Simulation summary

perovskite-type YRh$_{3}$B [Pm$\bar{3}$m]
functional: PET-OMAD-S (machine-learned potential)
polycrystalline longitudinal sound velocity: 5.614 km/s
shear sound speed (polycrystalline): 2.980 km/s
Θ$_{D}$ (elastic): 409.0 K

Mo$_{3}$Ag [Pm$\bar{3}$n]
functional: MACE-MPA-0 (machine-learned potential)
polycrystalline longitudinal sound velocity: 5.881 km/s
shear sound speed (polycrystalline): 2.494 km/s
Θ$_{D}$ (elastic): 333.3 K

sylvite (potassium chloride)
functional: DFT (PBE)
polycrystalline longitudinal sound velocity: 3.914 km/s
shear sound speed (polycrystalline): 2.217 km/s
Θ$_{D}$ (elastic): 230.8 K
experimental value: longitudinal speed of sound 3.93 km/s (from the elastic moduli and density), transverse speed of sound 2.196 km/s (rock salt, single crystal, 298 K, Hill average of single-crystal elastic constants, ultrasonic pulse), Debye temperature 227 K (from elastic constants at ordinary temperatures)

CuIr$_{3}$ [Pm$\bar{3}$m]
functional: DFT (PBEsol)
polycrystalline longitudinal sound velocity: 5.012 km/s
shear sound speed (polycrystalline): 2.552 km/s
Θ$_{D}$ (elastic): 356.7 K

antifluorite sodium selenide, (110) in-plane biaxial strain of -1%
functional: DFT (PBEsol)
polycrystalline longitudinal sound velocity: 4.180 km/s
shear sound speed (polycrystalline): 2.391 km/s
Θ$_{D}$ (elastic): 268.3 K

CsCl-type ruthenium monosilicide [Pm$\bar{3}$m]
functional: DFT (PBEsol)
polycrystalline longitudinal sound velocity: 7.158 km/s
shear sound speed (polycrystalline): 3.780 km/s
Θ$_{D}$ (elastic): 544.7 K

zinc-blende gallium phosphide [F$\bar{4}$3m], pressurized to 2 GPa
functional: PET-OMAD-S (machine-learned potential)
polycrystalline longitudinal sound velocity: 5.894 km/s
shear sound speed (polycrystalline): 3.268 km/s
Θ$_{D}$ (elastic): 401.8 K
experimental value: GaP (F-43m) at ambient pressure: longitudinal speed of sound 6.32 km/s (298 K), transverse speed of sound 3.75 km/s; GaP (sphalerite, F-43m) at ambient pressure: Debye temperature 446 K

WTiN [Pmn2$_{1}$]
functional: DFT (PBEsol)
polycrystalline longitudinal sound velocity: 6.556 km/s
shear sound speed (polycrystalline): 3.666 km/s
Θ$_{D}$ (elastic): 533.4 K

YAlN$_{2}$ [P3m1], (0001) in-plane biaxial strain of -2%
functional: DFT (PBEsol)
polycrystalline longitudinal sound velocity: 6.751 km/s
shear sound speed (polycrystalline): 2.930 km/s
Θ$_{D}$ (elastic): 410.7 K

GaAlN$_{2}$ [P3m1], (0001) in-plane biaxial strain of +2.4%
functional: DFT (PBEsol)
polycrystalline longitudinal sound velocity: 8.280 km/s
shear sound speed (polycrystalline): 4.888 km/s
Θ$_{D}$ (elastic): 717.9 K

GeSiC$_{2}$ [P$\bar{4}$m2], -1% strain applied along the [001] axis
functional: DFT (PBEsol)
polycrystalline longitudinal sound velocity: 9.589 km/s
shear sound speed (polycrystalline): 5.979 km/s
Θ$_{D}$ (elastic): 881.2 K

B$_{4}$P$_{3}$N [Cm]
functional: PET-OMAD-S (machine-learned potential)
polycrystalline longitudinal sound velocity: 11.13 km/s
shear sound speed (polycrystalline): 6.853 km/s
Θ$_{D}$ (elastic): 1041 K

rock-salt strontium sulfide
functional: PET-OMAD-S (machine-learned potential)
polycrystalline longitudinal sound velocity: 5.023 km/s
shear sound speed (polycrystalline): 2.934 km/s
Θ$_{D}$ (elastic): 324.5 K

rock-salt ScN [Fm-3m], at 1.5 GPa
functional: PET-OMAD-S (machine-learned potential)
polycrystalline longitudinal sound velocity: 9.741 km/s
shear sound speed (polycrystalline): 6.141 km/s
Θ$_{D}$ (elastic): 903.5 K
experimental value: ScN (Fm-3m) at ambient pressure: Debye temperature 721 K

Al$_{4}$Sb$_{3}$P [P$\bar{4}$3m]
functional: DFT (PBE)
polycrystalline longitudinal sound velocity: 5.104 km/s
shear sound speed (polycrystalline): 2.917 km/s
Θ$_{D}$ (elastic): 319.2 K

rock-salt zirconium nitride, pressurized to 2.5 GPa
functional: PET-OMAD-S (machine-learned potential)
polycrystalline longitudinal sound velocity: 7.659 km/s
shear sound speed (polycrystalline): 4.313 km/s
Θ$_{D}$ (elastic): 630.1 K
experimental value: ZrN (B1, Fm-3m) at ambient pressure: Debye temperature 515 K (calorimetric, computed per mole of metal atoms, not per mole of all atoms, low-temperature specific heat)

Cu$_{4}$Br$_{3}$Cl [P$\bar{4}$3m]
functional: DFT (PBEsol)
polycrystalline longitudinal sound velocity: 3.696 km/s
shear sound speed (polycrystalline): 1.489 km/s
Θ$_{D}$ (elastic): 182.0 K

ZrOS [P213]
functional: PET-OMAD-S (machine-learned potential)
polycrystalline longitudinal sound velocity: 6.365 km/s
shear sound speed (polycrystalline): 3.193 km/s
Θ$_{D}$ (elastic): 430.2 K

Ru$_{3}$Pd [Pm$\bar{3}$m]
functional: DFT (PBE)
polycrystalline longitudinal sound velocity: 6.328 km/s
shear sound speed (polycrystalline): 3.626 km/s
Θ$_{D}$ (elastic): 496.7 K

Heusler ZrNi$_{2}$Al
functional: PET-OMAD-S (machine-learned potential)
polycrystalline longitudinal sound velocity: 5.336 km/s
shear sound speed (polycrystalline): 2.289 km/s
Θ$_{D}$ (elastic): 320.5 K
experimental value: Debye temperature 276 K (Heusler)

AlB$_{3}$P$_{4}$ [P$\bar{4}$3m]
functional: DFT (PBEsol)
polycrystalline longitudinal sound velocity: 9.890 km/s
shear sound speed (polycrystalline): 6.051 km/s
Θ$_{D}$ (elastic): 831.6 K

aluminum hydride [R$\bar{3}$c], (10$\bar{1}$0) in-plane biaxial strain of -1%
functional: DFT (PBEsol)
polycrystalline longitudinal sound velocity: 8.295 km/s
shear sound speed (polycrystalline): 5.600 km/s
Θ$_{D}$ (elastic): 920.0 K

YPtBi [F-43m]
functional: PET-OMAD-S (machine-learned potential)
polycrystalline longitudinal sound velocity: 3.682 km/s
shear sound speed (polycrystalline): 2.009 km/s
Θ$_{D}$ (elastic): 229.8 K
experimental value: Debye temperature 222 K (single crystal, calorimetric, relaxation calorimetry)

rock-salt rubidium chloride, pressurized to 2 GPa
functional: PET-OMAD-S (machine-learned potential)
polycrystalline longitudinal sound velocity: 3.496 km/s
shear sound speed (polycrystalline): 1.723 km/s
Θ$_{D}$ (elastic): 181.8 K
experimental value: RbCl (Fm-3m) at ambient pressure: transverse speed of sound 1.65 km/s (298 K), Debye temperature 165 K (calorimetric, low-temperature limit); RbCl (rock salt, Fm-3m) at ambient pressure: longitudinal speed of sound 3.094 km/s (300 K, Hill average from single-crystal stiffnesses, ultrasonic pulse)